First-principles data

formula, symmetry, system, method, remark, result, measured
RhBO3, R-3c, start: r²SCAN, G₀W₀@r2SCAN, -, smallest direct quasiparticle gap from G0W0 on top of r2SCAN 2.82 eV; offset of the smallest direct gap above the band gap in G0W0 starting from r2SCAN 0.04 eV, -
Y3CaH12, P-6m2, -, "a learned potential, on a structure that the potential relaxed and DFT didn't", -, "volume of the MLFF-optimized structure without DFT optimization 9.64 Å3/atom; MLFF formation energy E_form of the MLFF-optimised structure without DFT re-optimisation -0.497 eV/atom; ΔE_MLIP vs. competing phases (MLIP-relaxed, not DFT-relaxed) 137 meV per atom", -
Pb4Na15, I-43d, -, r2SCAN, the magnetic order is undecided, maximum magnetic moment on an individual atom 0.08 μ_B; magnetic polarization J 0.01 T; absolute value of the spin polarization at EF 37 %; FM stabilisation energy against the most favourable competing order 2 meV per magnetic atom, -
HgPd2, Cmmm, -, r2SCAN+rVV10, -, cell volume per atom 16.3 Å3/atom, -
SrCs2H4, I4/mmm, -, DD-RSH-CAM with spin-orbit coupling, -, computed Eg 5.40 eV, -
BaLi2SiSe4, I-42m, -, r2SCAN+rVV10, -, density 4.14 g/cm^3; energy relative to the most stable decomposition products -17 meV per atom; cohesive energy Ec 4.06 eV/atom, "density = 4.16 g/cm³ (tetragonal, calculated from X-ray cell)"
Cr2GeSe4, C2/m, -, r2SCAN+rVV10, -, "electron DOS mass 0.82 m₀; minimum directional electron effective mass 0.46 m₀; heaviest principal electron mass 0.66 m₀; energy of the next band above the CBM at the same k-point, relative to the CBM 0.66 eV; density of states effective mass of holes mdh 0.63 m₀; lowest hole effective mass in any crystal direction 0.41 m₀", -
SrHCl, P4/nmm, -, HSE06, -, cell volume per atom 19.7 Å3/atom, volume = 19.50 Å³/atom (diffraction)